[PET-OMAD-S (machine-learned potential)] ordered InP0.5Sb0.5 [Cm] (remark: without LO-TO splitting): top zone-centre optical mode = 307 1/cm
[r²SCAN] PtPdAg4 [Pmmm]: theoretical bandgap energy = 0.00 eV
[PBEsol] Mo2RuNi [Pmmm]: electron-phonon resistivity at 300 K = 18.3 μΩ-cm
[LAK] ordered Ga0.4Al0.6N [I4/mmm], at 8 GPa: theoretical smallest direct gap = 4.100 eV; vs lab value: Ga0.4Al0.6N (alloy, wurtzite, P63mc): band gap 4.72 eV (film, 295 K, optical transmission)
[r²SCAN] cubic barium disilicide, biaxial ε∥ = -1.2%, (001) plane (remark: without LO-TO splitting): top zone-centre optical mode = 363 1/cm; vs lab value: BaSi2 (orthorhombic, Pnma): highest zone-centre phonon 486 cm⁻¹ (film, Raman microscopy)
[LDA] Cs2AgBiCl6 double perovskite [Fm-3m], -0.8% biaxial strain in the (001) plane: average volume per atom = 28.4 Å³ per atom; vs lab value: unstrained Cs2AgBiCl6 (Fm-3m): volume 31.43 Å³/atom (293 K, diffraction)
[HSE06] SrMn2Bi2 [I4/mmm], at 0.5 GPa: theoretical smallest direct gap = 0.946 eV, largest local magnetic moment (spin contribution) = 4.568 Bohr magnetons
[r²SCAN] SrClBr [R-3m], -0.5% biaxial strain in the (11-20) plane: unit cell dimension c = 25.18 Å, ρ = 3.612 g cm⁻³, nearest-neighbor distance averaged over all atoms = 3.020 Å, minimum first-shell distance around Cl = 2.964 Å, distance from Cl to its farthest first-shell neighbor = 3.090 Å, out-of-plane strain ε⊥ for the (11-20) orientation = 0.519 %
[vdW-DF] Ba2LaBiO6 [R-3]: average volume per atom = 18.5 Å³ per atom
[LDA] Mg2AgSb [Fm-3m]: enthalpy of formation = -0.15 eV atom⁻¹
[BLYP] NbVFe [Imma], biaxial ε∥ = +2.4%, (010) plane: net magnetization = 0.26 Bohr magnetons per atom
[r²SCAN] Na2CuSnCl6 [R3]: ρ = 3.067 g cm⁻³, nearest-neighbor distance averaged over all atoms = 2.560 Å, cell length a = 6.771 Å, unit cell dimension c = 18.04 Å, ⟨d⟩ from the Cu site to its 6 NNs = 2.484 Å